1. delafossite CuScO2 (R-3m), shear strain of +2.25% between the [11-20] and [1-100] directions: r2SCAN+D3(BJ) (remark: without LO-TO splitting) ω_max(Γ) 709 cm⁻¹
2. trigonal HfAl4C4 (P-3m1): SevenNet-l3i5 (machine-learned potential) (remark: without LO-TO splitting) ω_max(Γ) 822 cm⁻¹
3. BiSBr, free-standing 2D crystal, ε_biax = +0.75% in plane: PET-OMat-S (machine-learned potential) (remark: without LO-TO splitting) ω_max(Γ) 236 cm⁻¹
4. hexagonal ordered Hf0.5Ti0.5N (P-6m2): PET-MAD-S 1.6 (machine-learned potential) (remark: without LO-TO splitting) ω_max(Γ) 681 cm⁻¹
5. perovskite TaKO3: PET-MAD-S 1.6 (machine-learned potential) (remark: without LO-TO splitting) ω_max(Γ) 487 cm⁻¹ [lab value: highest zone-centre phonon = 838 cm⁻¹ (cubic perovskite, 295 K, infrared reflectance)]
6. cubic perovskite HfPbO3, P = 3 GPa: PBEsol (remark: without LO-TO splitting) ω_max(Γ) 603 cm⁻¹
7. tetragonal AlCoRuNb (P4mm): PBEsol (remark: without LO-TO splitting) ω_max(Γ) 381 cm⁻¹
8. B1 CsCl: PBEsol (remark: without LO-TO splitting) ω_max(Γ) 98 cm⁻¹ [lab value: CsCl (Pm-3m): highest zone-centre phonon = 101 cm⁻¹ (film, far-infrared transmission)]
9. SrB6 (Pm-3m): r2SCAN (remark: doubtful: differences from other cells or methods may come from unequal k-meshes, smearings or other settings; without LO-TO splitting) ω_max(Γ) 1214 cm⁻¹
10. alpha-Sn: PBE (remark: without LO-TO splitting) ω_max(Γ) 175 cm⁻¹ [lab value: Sn (diamond cubic (alpha-Sn), Fd-3m): highest zone-centre phonon = 198 cm⁻¹ (film, 300 K, Raman spectroscopy)]
11. cubic Sn2Ir (Fm-3m), P = 1 GPa: PW91 (remark: without LO-TO splitting) ω_max(Γ) 146 cm⁻¹
12. tetragonal ordered Sn0.0625Si0.4375Ge0.5 (P-4m2): PBEsol (remark: without LO-TO splitting) ω_max(Γ) 402 cm⁻¹
13. trigonal ordered Sn0.25Si0.75 (P-3m1), -0.5% equibiaxial strain in (10-10): PBEsol (remark: without LO-TO splitting) ω_max(Γ) 472 cm⁻¹
14. L12 Ag3Mg, +0.5% equibiaxial strain in (001): PBEsol (remark: without LO-TO splitting) ω_max(Γ) 227 cm⁻¹
15. Rb2PdTe2 (Immm), -1.5% biaxial strain in the (001) plane: PET-OMat-S (machine-learned potential) (remark: without LO-TO splitting) ω_max(Γ) 194 cm⁻¹
16. Na2LiScF6 (Fm-3m): PBEsol (remark: without LO-TO splitting) ω_max(Γ) 561 cm⁻¹
17. rhombohedral ordered PdGe0.25Si0.75 (R3): SevenNet-l3i5 (machine-learned potential) (remark: without LO-TO splitting) ω_max(Γ) 270 cm⁻¹
18. tetragonal ordered Sc0.5In0.5N (P4/mmm): PBEsol (remark: without LO-TO splitting) ω_max(Γ) 507 cm⁻¹
19. monoclinic TiTa5C2N4 (Cm): PET-OMat-S (machine-learned potential) (remark: without LO-TO splitting) ω_max(Γ) 759 cm⁻¹
20. hcp Al (P63/mmc), shear strain of +3% between the [1-100] and [11-20] directions: PBEsol (remark: without LO-TO splitting) ω_max(Γ) 319 cm⁻¹
21. ordered Mg0.5Cd0.5Cl2, free-standing 2D crystal, ΔL/L0 = +4% along the in-plane direction orthogonal to a shortest lattice vector, other dimensions clamped: PBEsol (remark: without LO-TO splitting) ω_max(Γ) 324 cm⁻¹
22. monoclinic Al2ZnPdBe2 (Pm): PET-OMat-S (machine-learned potential) (remark: without LO-TO splitting) ω_max(Γ) 569 cm⁻¹
23. Sn2SSe (R-3m): MACE-MPA-0 (machine-learned potential) (remark: without LO-TO splitting) ω_max(Γ) 181 cm⁻¹
24. HfW2S3Se3, sheet, +0.5% biaxial strain in its plane: PBEsol (remark: without LO-TO splitting) ω_max(Γ) 403 cm⁻¹
25. tetragonal ordered CdS0.5Se0.5 (P-4m2), +1.5% equibiaxial strain in (001): vdW-DF-cx (remark: without LO-TO splitting) ω_max(Γ) 256 cm⁻¹
26. tetragonal IrRuGeSi (P4mm): optB88-vdW (remark: without LO-TO splitting) ω_max(Γ) 365 cm⁻¹
27. rhombohedral ZrPbLa2O6 (R-3): PBEsol (remark: without LO-TO splitting) ω_max(Γ) 638 cm⁻¹
28. α-Ga, +2% strain along [010], no Poisson relaxation: LDA (remark: without LO-TO splitting) ω_max(Γ) 238 cm⁻¹ [lab value: unstrained Ga (Cmce): highest zone-centre phonon = 246 cm⁻¹ (Raman scattering)]
29. orthorhombic ordered Sn0.5Ge0.5O2 (Cmmm), +3% equibiaxial strain in (010): r2SCAN (remark: without LO-TO splitting) ω_max(Γ) 766 cm⁻¹
30. half-Heusler LiZnAs (F-43m): PBEsol+D3 (remark: without LO-TO splitting) ω_max(Γ) 354 cm⁻¹
31. orthorhombic SnPb2Se3 (Immm): PET-MAD-S 1.6 (machine-learned potential) (remark: without LO-TO splitting) ω_max(Γ) 126 cm⁻¹
32. SnSi3O8 (C2): rigid-ion Morse (force field) (remark: without LO-TO splitting) ω_max(Γ) 1057 cm⁻¹